Simulation summary

MnCo in Pm-3m / LDA / orbital magnetic moment μ_L of the most magnetic species 0.028 μB
SnS2 in Fd-3m / PBEsol / calculated E_g 1.06 eV [expt.: SnS2 (P-3m1): band gap 2.22 eV (single crystal, n-type, grown by chlorine vapor transport)]
BaMn2Ge2 in I4/mmm, spins alternating (100) planes / r²SCAN / DOS within ~0.4 eV of E_F 0.451 states/eV per atom / maximum atom-resolved spin moment 3.843 μB [expt.: BaMn2Ge2 (I4/mmm): ordered moment 3.6 μB (for Mn, 2 K, neutron diffraction)]
MgLaLuO4 in Aem2, at 4 GPa / AM05 (remark: doubtful) / hole effective mass (harmonic mean over directions) 1.808 m0